Experimentally, AlN (P63mc) at ambient pressure has a volume of 10.43 Å³/atom (diffraction). We ran PW91 on AlN (P = 3 GPa) and found that its volume is 10 Å3/atom.

We ran r2SCAN on Zn2Ge [Fd-3m] and found that its density of states within about 0.2 eV of the Fermi energy is 0.291 states/eV per atom.

As measured, unstrained SiO2 (P3221) has a volume of 12.55 Å³/atom (diffraction). When low quartz (SiO2) (+2.25% (0001) biaxial strain) is calculated with Tersoff (force field), the volume is 14 Å3/atom.

In the lab, unstrained CuI (F-43m) shows a band gap of 3.12 eV. When wurtzite CuI [P63mc] (+3% uniaxial strain along [0001]) is calculated with PBE, the calculated min. direct gap is 1.067 eV.